Within r2SCANh, trigonal Ca5Ta4O15 [P-3c1, trigonal] is found to have a calculated energy band gap of 4.75 eV.

orthorhombic PtBe2 [Fddd, orthorhombic] was studied in r2SCAN, where its calculated energy band gap equals 0.00 eV.

Within r2SCAN, CaRhIr [Cmcm] is found to have a calculated energy band gap of 0.00 eV.

Within HSE06, triclinic Y4CoAl3W4O24 [P1, triclinic] is found to have a calculated energy band gap of 3.76 eV.

Within G0W0 with spin-orbit coupling, monoclinic K2ZnI4 [P21, monoclinic] is found to have a calculated energy band gap of 5.25 eV.

rhombohedral MgPtO3 [R-3, rhombohedral] was studied in HSE06, where its calculated energy band gap equals 3.84 eV.

elpasolite K2NaAlH6 was studied in HSE06, where its calculated energy band gap equals 3.55 eV.

tetragonal LiAgAl2Te4 [I-4, tetragonal] was studied in HSE06, where its calculated energy band gap equals 2.72 eV.

Within r2SCAN, cubic CuZn2Ga [Fm-3m, cubic] is found to have a calculated energy band gap of 0.00 eV.

Within HSE06+D3, tetragonal LiAgGa2Se4 [I-4, tetragonal] is found to have a calculated energy band gap of 2.51 eV. Experiment gives Li0.5Ag0.5GaSe2 (alloy, I-42d) a band gap of 2.2 eV.

orthorhombic YB3C3 [Pmma, orthorhombic] was studied in r2SCAN, where its calculated energy band gap equals 0.00 eV.

Within HSE06, cubic Pb2Si3O6(TeO3)2 [P213, cubic] is found to have a calculated energy band gap of 5.01 eV.

Ba2Ge [Pnma] was studied in G0W0 with spin-orbit coupling, where its calculated energy band gap equals 0.33 eV.

Within HSE06, triclinic ThMo6Se2S6 [P-1, triclinic] is found to have a calculated energy band gap of 1.27 eV.

Within HSE06, orthorhombic RuIr2ZnGa2Ge2 [Pnn2, orthorhombic] is found to have a calculated energy band gap of 0.32 eV.

Within r2SCAN+rVV10, tetragonal Cu3ZnPo4 [I-42m, tetragonal] is found to have a calculated energy band gap of 0.00 eV.

tetragonal GeSi3C4 [I-42m, tetragonal] was studied in DD-r2SCANH with spin-orbit coupling, where its calculated energy band gap equals 2.66 eV.

Within HSE06, tetragonal LaPaO4 [I41/amd, tetragonal] is found to have a calculated energy band gap of 4.60 eV.

Within r2SCAN, TiFeRuSi [F-43m] is found to have a calculated energy band gap of 0.59 eV.

Within r2SCAN, trigonal Co2PtAl3 [P-3m1, trigonal] is found to have a calculated energy band gap of 0.00 eV.

Within HSE06, Ag3Be8Ga2AlO14 [P-3m1] is found to have a calculated energy band gap of 2.37 eV.

Within r2SCAN, monoclinic CrSiP2ON5 [Cm, monoclinic] is found to have a calculated energy band gap of 2.71 eV.

NaSnBr3 [R3c] was studied in DD-r2SCANH with spin-orbit coupling, where its calculated energy band gap equals 3.70 eV.

Within HSE06, monoclinic NO2F [C2/c, monoclinic] is found to have a calculated energy band gap of 6.57 eV.